First-principles data

Task: estimate the PBEsol result for GaNiZr [P-62m, no. 189].
Answer: D_calc 7.97 g cm⁻³ and Fermi-level density of states 0.33 per eV per atom

Q: What does r²SCAN, against HSE06's band edges give for As_Mo in Mo6Th2SrK2O24 [P-1, no. 2]?
A: The donor ionization energy is 2.45 eV, the acceptor ionization energy ΔEA from the valence band edge is 1.57 eV and the distance of the deepest charge transition level from the closer band edge is 1.57 eV.

Q: What does r2SCAN give for Nd5AsS4 [I4/m, no. 87] (remark: 4f moments left out)?
A: The net spin moment is 0.00 Bohr magnetons per atom.

Q: What does HSE06 give for Hg8Cd7PtTe8Se8 [P1]?
A: The theoretical E_gap is 0.61 eV.

Measurements on SmAg2Si2 (I4/mmm) find a volume of 18.58 Å³/atom (diffraction).
Q: What does r2SCAN give for SmAg2Si2 [I4/mmm]?
A: The V/N is 18.8 A^3/atom.

Task: estimate the r²SCAN+rVV10 result for a neutral Te vacancy in TbSbTe [P4/nmm] (Te-rich).
Answer: defect formation enthalpy ΔHf 2.32 eV

Task: estimate the r2SCAN result for SnTi3O8 (010) [Immm, no. 71].
Answer: E_surf 0.70 J m⁻²

Task: estimate the G₀W₀@r²SCAN, before the exciton result for Sn2Ti3O10 [Cmm2, no. 35].
Answer: theoretical Eg (G0W0, no excitonic correction) 3.59 eV

Q: What does r²SCAN+D4 give for Bi2S2ICl [Pmm2]?
A: The net spin moment is 0.00 Bohr magnetons per atom.

Task: estimate the G0W0 with spin-orbit coupling result for WMg3N4 [Pmn21, no. 31].
Answer: theoretical E_gap 5.18 eV

Q: What does r2SCAN give for W7CoY16O48 [P1, no. 1]?
A: The D_calc is 6.32 g cm⁻³, the E_compound − E_competing phases is 38 meV atom⁻¹ and the cohesion energy is 6.84 eV atom⁻¹.

Task: estimate the r2SCAN result for L10 ZnPd.
Answer: formation enthalpy -0.59 eV atom⁻¹